{"compound": "neodymium ruthenium oxide (NdRuO3)", "space_group": "Pm-3m", "system": "fixed NdCoO3 cell", "method": "DFT (PBE)", "density of states within about 0.2 eV of the Fermi energy [states/eV per atom]": 1.566, "spin polarization near the Fermi level [%]": 69.35, "maximum spin magnetic moment on a single atom [Bohr magnetons]": 3.119}
{"compound": "intermetallic LaPdAl3", "space_group": "I4mm", "method": "r2SCAN meta-GGA", "density of states within about 0.2 eV of the Fermi energy [states/eV per atom]": 0.458}
{"compound": "gold indium oxide (AuInO2)", "space_group": "R-3m", "method": "DFT (PBEsol)", "density of states within about 0.2 eV of the Fermi energy [states/eV per atom]": 0.174, "Fermi-surface average of vF [10⁵ m/s]": 1.903, "arithmetic mean of the Voigt and Reuss shear moduli [GPa]": 34.13, "E_VRH [GPa]": 94.47, "C11 [GPa]": 172.3, "C12 [GPa]": 81.71}
{"compound": "niobium selenide (NbSe2)", "system": "two-dimensional crystal, under an in-plane biaxial strain of -0.75%", "method": "DFT (PBE)", "density of states within about 0.2 eV of the Fermi energy [states/eV per atom]": 0.895, "total energy per atom referenced to zero strain [meV atom⁻¹]": 1.794, "mean normal membrane stress (tension positive) [N/m]": -0.934}
{"compound": "WC-type TaC", "method": "LDA (VWN)", "density of states within about 0.2 eV of the Fermi energy [states/eV per atom]": 0.804, "Fermi-surface average of vF [10⁵ m/s]": 3.774}
{"compound": "intermetallic LiRhPtBi", "space_group": "F-43m", "system": "at p = 6 GPa", "method": "WC", "remark": "doubtful: the average over energy may be far from the value at the Fermi level itself, and can even change the other way", "density of states within about 0.2 eV of the Fermi energy [states/eV per atom]": 0.872}
{"compound": "intermetallic AlIr", "space_group": "R-3m", "system": "fixed AlCu cell", "method": "PBE+rVV10L", "density of states within about 0.2 eV of the Fermi energy [states/eV per atom]": 0.482, "Fermi-surface average of vF [10⁵ m/s]": 7.379}
{"compound": "FeCoGeSi", "space_group": "P21", "system": "(001) biaxial strain, ε = +1.5%", "method": "DFT (PBE)", "remark": "doubtful", "density of states within about 0.2 eV of the Fermi energy [states/eV per atom]": 0.350, "spin polarization near the Fermi level [%]": -47.29}
{"compound": "titanium ruthenium antimonide (TiRuSb)", "space_group": "F-43m", "system": "fixed TiNiSb cell", "method": "DFT-LDA", "density of states within about 0.2 eV of the Fermi energy [states/eV per atom]": 1.331, "Fermi-surface average of vF [10⁵ m/s]": 2.546}
{"compound": "fcc Al", "method": "r2SCAN meta-GGA", "density of states within about 0.2 eV of the Fermi energy [states/eV per atom]": 0.348, "Fermi-surface average of vF [10⁵ m/s]": 15.40}
{"compound": "ordered Ta0.5Nb0.5C", "space_group": "P4/mmm", "method": "DFT-LDA", "density of states within about 0.2 eV of the Fermi energy [states/eV per atom]": 0.333, "Fermi-surface average of vF [10⁵ m/s]": 8.596}
{"compound": "intermetallic MnBi", "space_group": "P63/mmc", "system": "(11-20) biaxial strain, ε = -0.75%", "method": "revTPSS", "density of states within about 0.2 eV of the Fermi energy [states/eV per atom]": 0.478, "Fermi-surface average of vF [10⁵ m/s]": 5.641, "spin polarization near the Fermi level [%]": 3.08, "maximum spin magnetic moment on a single atom [Bohr magnetons]": 3.377, "expt.": "MnBi (P63/mmc): ordered moment 3.9 μB (for Mn, at 5 K, by neutron diffraction, on a single crystal)"}